Simulation summary

Crystal, Space group, System, Functional, Remark, Computed energy gap [eV], measured
CdZn2Se3, P3m1, -, PBE0@PBE, -, 2.40, -
AlBAs2, R3m, "(11-20) surface, 7.3 Å film", LDA, -, 0.73, -
BaAgInP2, C2/m, -, HSE12, -, 0.85, -
Sc2Cu2Al2InSn, Cmmm, -, HSE, -, 0.00, -
Ti4MoCo3, P4/mmm, "(1 1 0) surface plane, 4.3 Å thin film", vdW-DF-C09, -, 0.00, -
MgNi4As2, P42/mnm, "(0 0 1) surface plane, 7.3 Å thin film", r²SCAN+rVV10, -, 0.00, -
ZnVO3, Pnma, -, HSE, doubtful, 1.55, -
Pb2FeBiO6, C2/m, -, LDA, not the ground state, 0.00, -
ordered Cs1.5Rb0.5KSb, P3m1, -, GGA-PBEsol, -, 0.28, -
TiCoP, Pnma, "(010) surface, 5.3 Å film", HSE, -, 0.00, -
WRh3Al2, P4/mmm, -, HSE, -, 0.00, -
W3SeS, Cmcm, -, HSE, -, 0.00, -
La4Cu2O, I4/mmm, "(100) surface, 12.3 Å film", HSE, -, 0.00, -
Al2Ga2STe5, P1, -, LDA, -, 0.00, -
Ag2SnS2Se, Cmc21, "(1 0 0) surface plane, 12.2 Å thin film", HISS+SOC, -, 2.27, -
Cr4AuGeC2, P-6m2, "(11-20) surface plane, 7.2 Å thin film", r²SCAN, doubtful, 0.00, -
ScRuIn, I4mm, "(110) surface, 9.5 Å film", HISS, -, 0.00, -
IrAu8, I4/mmm, "(1 1 0) surface plane, 18.2 Å thin film", HSE, -, 0.00, -
Pb2SnSTe2, P-3m1, "(11-20) surface plane, 4.4 Å thin film", HSE, -, 1.68, -
Mg6Pd2Zn, P-3m1, "(11-20) surface plane, 4.6 Å thin film", HSE, -, 0.00, -
MgAg3, P63/mmc, "(0001) surface plane, 4.7 Å thin film", GGA-PBEsol, -, 0.00, -
Zn3Al, R-3m, "(11-20) surface plane, 5.6 Å thin film", LDA, -, 0.00, -
SrIrZn2, P63/mmc, "(10-10) surface plane, 7.4 Å thin film", HSE, -, 0.00, -
BaSrPdAl, R3m, -, HSE03, -, 0.00, -
bismuth orthotantalate, Cm, "(0 1 0) surface plane, 3.9 Å thin film", WC, -, 3.32, bulk BiTaO4 (phase not stated): band gap = 2.7 eV
Ag7Cu2, P-1, -, mTASK, -, 0.00, -
TiAlV2C4, C2/m, "(0 1 0) surface plane, 7.4 Å thin film", HSE, -, 0.00, -
Y5Ir2, -, "film, in (001) orientation,, thickness ≈ 7 Å, Ru substituted for the outermost Ir", HSE12+SOC, -, 0.00, -
indium(II) selenide, -, isolated sheet, PBE0@PBE, -, 2.88, -
alpha-elemental chromium, -, "(3 1 1) surface plane, 5.5 Å thin film", GGA-PBEsol, -, 0.00, "bulk Cr (Im-3m): band gap = 0 eV (a metal, no gap)"
WPt5Zn4, P4/mmm, "(1 0 1) surface plane, 11.0 Å thin film", HSE03, -, 0.00, -
lanthanum lutetium oxide, P3m1, "(11-20) surface plane, 7.5 Å thin film", HSE06@PBE, -, 4.33, "LaLuO3 (Pnma): optical gap = 5.6 eV (at an unstated temperature, on a single crystal)"